First-principles data

1. delta-MoN (space group P63mc): PW91 near-Fermi-level density of states (DOS, window half-width ≈ 0.4 eV) 0.400 states/eV per atom
2. HfTiO4 (space group P2/c): HSE06 calculated energy band gap 4.35 eV; vs experimental value: HfTiO4 (orthorhombic, Pbcn): optical gap 3.42 eV (nanostructure, nanocrystalline sputtered film, allowed indirect transition, optical transmission)
3. anti-rutile Ti2N, (001) face, 7.5-Å-thick slab: LDA workfunction 3.15 eV
4. B1 MnO, (001) face, 10.8-Å-thick slab: PBE+U (remark: not the ground state; doubtful: it includes the strain energy of another functional's geometry) γ_surf 0.04 J m-2
5. IrCo2Ni (space group Pmmm), (110) face, 8.4-Å-thick slab: PW91 (remark: not the ground state) net magnetic moment μ 1.22 μB/atom
6. CoNiCu (space group Imm2), (010) surface, 3.6 Å film: PBE average distance from each atom to its closest neighbor 2.418 angstrom, film thickness t from the outermost nuclear positions 2.117 angstrom, minimum interatomic distance 2.380 angstrom
7. As2S3, neutral S vacancy (site 2 of 2) in a sheet, 30-atom cell: PBEsol ionisation energy 5.80 eV
8. low quartz (SiO2), substitutional Ga impurity at the Si site, 16.7% Ga substitution: PBE net magnetic moment of the simulation cell (spin only) 1 μB, highest spin moment of any atom 0.234 μB
9. rocksalt BaO, (001) face, 11.2-Å-thick slab: rev-vdW-DF2 (remark: doubtful: it includes the strain energy of another functional's geometry) γ_surf 0.46 J m-2
10. VMoN2 (space group P-6m2), substitutional Sn impurity at the Mo site, 1 in every 8 substituted: r2SCAN+SOC (remark: doubtful: it includes the strain energy of another functional's geometry) substitution energy E_sub 4.80 eV
11. ZrSnN2Cl2 (space group C2/m), atomically thin sheet, layer count 2: PBE+D3(BJ) electron affinity χ 5.68 eV
12. InAuS3 (space group Cc): PBEsol calculated energy band gap 1.25 eV
13. PdCu7 (space group Pmmm): TPSS (remark: doubtful: it includes the strain energy of another functional's geometry) heat of formation -0.02 eV atom⁻¹
14. chalcopyrite BeSnAs2, neutral As monovacancy, supercell of 32 atoms: r²SCAN maximum atomic displacement in the host lattice 0.482 angstrom
15. AlFe3Co (space group Cm): PBE near-Fermi-level density of states (DOS, window half-width ≈ 0.4 eV) 0.707 states/eV per atom, spin polarisation of the electronic states near the Fermi level -16.75 %, highest spin moment of any atom 2.308 μB
16. Hf3C2N (space group Immm), neutral H interstitial defect, 30-atom host supercell, chemical potentials taken from the elemental phases: rev-vdW-DF2 (remark: doubtful: it includes the strain energy of another functional's geometry) energy of formation 1.57 eV
17. TaMo (space group Cmmm), (010) surface, 6.9 Å film: EAM (force field) γ_surf 2.15 J m-2
18. Tl3AsSeS2 (space group Cm): PBE transverse sound velocity vt of the polycrystalline aggregate 0.793 km/s, θD from the mean sound velocity 85.26 K
19. brucite H2MgO2 (space group P-3m1), sheet, 4 layers: r2SCAN+rVV10 thickness between the outermost atoms 17.82 angstrom, average interlayer spacing 4.614 angstrom
20. SrCu2Ga (space group R-3m): PBEsol length of lattice vector a 4.234 angstrom, lattice parameter c 15.84 angstrom, calculated density 5.762 g cm⁻³, average distance from each atom to its closest neighbor 2.602 angstrom, minimum interatomic distance 2.470 angstrom; vs experimental value: a = 4.271, c = 15.925 Å (diffraction)
21. Al4AsP3 (space group P-43m): LDA directionally averaged hole effective mass (harmonic mean) 0.303 m₀
22. VSiC2 (space group P63mc), neutral Si antisite on the C site (next to 3 Si and 1 V), 32-atom host supercell, chemical potentials taken from the elemental phases: PBEsol energy of formation 2.39 eV
23. GaAlSb2 (space group P3m1), (11-20) surface, 4.4 Å film: PET-OMat-S (machine-learned potential) γ_surf 0.40 J m-2
24. HfTeHF (space group Pmmm): PBEsol (remark: doubtful) mean F–neighbor distance (2 nearest neighbors) 2.046 angstrom